Simulation summary

| formula | space group | system | functional | remark | result | experiment |
|---|---|---|---|---|---|---|
| orthorhombic NiCu2 | No. 71 | - | r2SCAN | - | DOS within ~0.2 eV of EF 0.537 states/eV per atom; mean carrier speed at the Fermi energy 4.927 10⁵ m/s | - |
| Au2In | P63/mmc | - | PBE+D3(BJ) | - | DOS within ~0.2 eV of EF 0.264 states/eV per atom | - |
| Pb2TiNbO6 | Amm2 | - | revPBE | - | DOS within ~0.2 eV of EF 0.274 states/eV per atom | - |
| In | Pm-3m | - | revPBE+D3 | - | DOS within ~0.2 eV of EF 0.566 states/eV per atom; mean carrier speed at the Fermi energy 12.99 10⁵ m/s; single-crystal elastic constant C11 72.56 GPa; single-crystal elastic constant C12 10.59 GPa; single-crystal elastic constant C44 -5.89 GPa | - |
| orthorhombic TaW | No. 65 | ε_biax = -1.2% in the (100) plane | PBE | - | DOS within ~0.2 eV of EF 0.722 states/eV per atom; mean carrier speed at the Fermi energy 6.447 10⁵ m/s; elastic strain energy 5.064 meV per atom; mean in-plane normal stress in the tension-positive convention -4.426 GPa | - |
| tetragonal LiFe2ZnAs2 | No. 99 | uniaxially strained by -1% along [001] | PBEsol | - | DOS within ~0.2 eV of EF 0.536 states/eV per atom; elastic strain energy 0.483 meV per atom; axial stress under uniaxial loading (tensile positive) -1.673 GPa | - |
| orthorhombic LuZrTaV | No. 25 | - | SCAN | - | DOS within ~0.2 eV of EF 0.953 states/eV per atom; mean carrier speed at the Fermi energy 3.327 10⁵ m/s | - |
| tetragonal CaMgHf2P4 | No. 123 | applied [110]–[001] shear of +4.5% | PBE | - | DOS within ~0.2 eV of EF 0.235 states/eV per atom; elastic strain energy 5.391 meV per atom; shearing stress (τ) 2.010 GPa | - |
| orthorhombic ordered Sn0.5Si0.5C | No. 25 | in the GeSiC2 lattice | LAK | - | DOS within ~0.2 eV of EF 0.169 states/eV per atom; mean carrier speed at the Fermi energy 8.502 10⁵ m/s | - |
| rhombohedral ordered CdSe0.5Te0.5 | No. 166 | - | PBE | - | DOS within ~0.2 eV of EF 0.322 states/eV per atom; mean carrier speed at the Fermi energy 4.396 10⁵ m/s | - |
| δ′-NbN | P63/mmc | - | PBE | - | DOS within ~0.2 eV of EF 0.317 states/eV per atom; G_VRH 180.8 GPa; modulus of elasticity (Hill average) 453.1 GPa; E − E(WC-type) 153.9 meV per atom; VRH Poisson's ratio 0.253; speed of sound (longitudinal, polycrystalline) 8.205 km/s | NbN (hexagonal epsilon-NbN, P63/mmc): shear modulus 200.5 GPa (ceramic, 300 K, ultrasonic interferometry), Poisson's ratio 0.272 (ceramic, 300 K, ultrasonic interferometry), longitudinal speed of sound 8.77 km/s (ceramic, 300 K, ultrasonic interferometry); NbN (ε, hexagonal, P63/mmc): Young's modulus 480 GPa |
| cubic La3Sn | No. 221 | - | PBEsol | - | DOS within ~0.2 eV of EF 1.342 states/eV per atom; mean carrier speed at the Fermi energy 3.294 10⁵ m/s; G_VRH 26.86 GPa; modulus of elasticity (Hill average) 68.11 GPa; single-crystal elastic constant C11 73.57 GPa; single-crystal elastic constant C12 36.58 GPa | - |
| hexagonal Ga2SbCl | No. 187 | P = 2 GPa | LDA | - | DOS within ~0.2 eV of EF 0.289 states/eV per atom | - |
| hexagonal ordered Ta0.5Nb0.5C | No. 187 | ε_biax = -1.5% in the (0001) plane | WC | - | DOS within ~0.2 eV of EF 0.800 states/eV per atom; elastic strain energy 11.31 meV per atom; mean in-plane normal stress in the tension-positive convention -10.12 GPa | - |
| HfZrN2 | C2/m | +2.4% biaxial strain in the (010) plane, other dimensions held | PBEsol | - | DOS within ~0.2 eV of EF 0.324 states/eV per atom; elastic strain energy 25.48 meV per atom; mean in-plane normal stress in the tension-positive convention 14.14 GPa | - |
| orthorhombic HfTa2Si6 | No. 21 | +2.4% (010) biaxial strain, out-of-plane dimension fixed | WC | - | DOS within ~0.2 eV of EF 0.233 states/eV per atom | - |
| C15 LaAl2 | - | - | PBEsol | - | DOS within ~0.2 eV of EF 0.642 states/eV per atom; G_VRH 48.32 GPa; modulus of elasticity (Hill average) 118.3 GPa; single-crystal elastic constant C11 145.9 GPa; single-crystal elastic constant C12 34.42 GPa; single-crystal elastic constant C44 43.92 GPa | C11 144 GPa |
| MnCdPI | P3m1 | on the lattice of MnNiPI | PBE | - | DOS within ~0.2 eV of EF 0.588 states/eV per atom; mean carrier speed at the Fermi energy 3.081 10⁵ m/s; spin polarisation of the electronic states near the Fermi level -9.83 %; largest local magnetic moment (spin contribution) 2.780 Bohr magnetons | - |
| monoclinic Hf2Ti3CN4 | No. 12 | - | PBE | - | DOS within ~0.2 eV of EF 0.352 states/eV per atom | - |
| hexagonal MoTaSe4 | No. 187 | - | r2SCAN+rVV10 | - | DOS within ~0.2 eV of EF 0.408 states/eV per atom | - |
| L12 Fe3Ni | - | - | PBEsol | - | DOS within ~0.2 eV of EF 1.430 states/eV per atom; spin polarisation of the electronic states near the Fermi level 19.28 %; largest local magnetic moment (spin contribution) 1.779 Bohr magnetons | - |
| trigonal Co3Cu2 | No. 156 | - | AM05 | - | DOS within ~0.2 eV of EF 0.841 states/eV per atom; spin polarisation of the electronic states near the Fermi level -60.64 %; largest local magnetic moment (spin contribution) 1.731 Bohr magnetons | - |
| rhombohedral BiPd | No. 166 | - | PW91 | - | DOS within ~0.2 eV of EF 0.459 states/eV per atom; mean carrier speed at the Fermi energy 8.979 10⁵ m/s | - |
| cubic LiAg2Sb | No. 225 | - | PBEsol | - | DOS within ~0.2 eV of EF 0.120 states/eV per atom | - |
| rhombohedral Au4InAg | No. 146 | ε_biax = -1% in the (0001) plane | AM05 | - | DOS within ~0.2 eV of EF 0.284 states/eV per atom | - |
| cubic VGe3 | No. 223 | - | SCAN | - | DOS within ~0.2 eV of EF 0.512 states/eV per atom; spin polarisation of the electronic states near the Fermi level -5.48 %; largest local magnetic moment (spin contribution) 1.841 Bohr magnetons | - |
| trigonal NbSnSe4 | No. 164 | - | r2SCAN+rVV10 | - | DOS within ~0.2 eV of EF 0.367 states/eV per atom | - |
| tetragonal Co2PdPtCu4 | No. 99 | ε_biax = +1.5% in the (001) plane | PBE | - | DOS within ~0.2 eV of EF 0.763 states/eV per atom; spin polarisation of the electronic states near the Fermi level -52.97 %; largest local magnetic moment (spin contribution) 1.799 Bohr magnetons; elastic strain energy 2.445 meV per atom; mean in-plane normal stress in the tension-positive convention 1.975 GPa | - |
| trigonal Ge3C | No. 156 | in the Si3C lattice | vdW-DF-C09 | - | DOS within ~0.2 eV of EF 0.214 states/eV per atom; mean carrier speed at the Fermi energy 5.895 10⁵ m/s | - |
| CoTiF6 | Fm-3m | - | r2SCAN+rVV10 | not the ground state; doubtful: the run may have ended in a false, metastable or unconverged electronic or spin state | DOS within ~0.2 eV of EF 0.834 states/eV per atom | - |
| cubic MgLu2Ta | No. 225 | - | r2SCAN+rVV10 | - | DOS within ~0.2 eV of EF 2.260 states/eV per atom; mean carrier speed at the Fermi energy 1.854 10⁵ m/s | - |
| orthorhombic NiGe | No. 59 | - | PBEsol | - | DOS within ~0.2 eV of EF 0.335 states/eV per atom; mean carrier speed at the Fermi energy 5.590 10⁵ m/s | - |